| Formula | experimental value | Theory | Calculated largest Eg near the Fermi energy [eV] | Calculated HOMO-LUMO energy gap ΔEHL [eV] |
|---|---|---|---|---|
| M-yttrium tantalate | optical gap 5.0 eV (single crystal, absorption edge from Tauc plots of polarized transmittance) | GGA-PBE | 4.046 | 4.046 |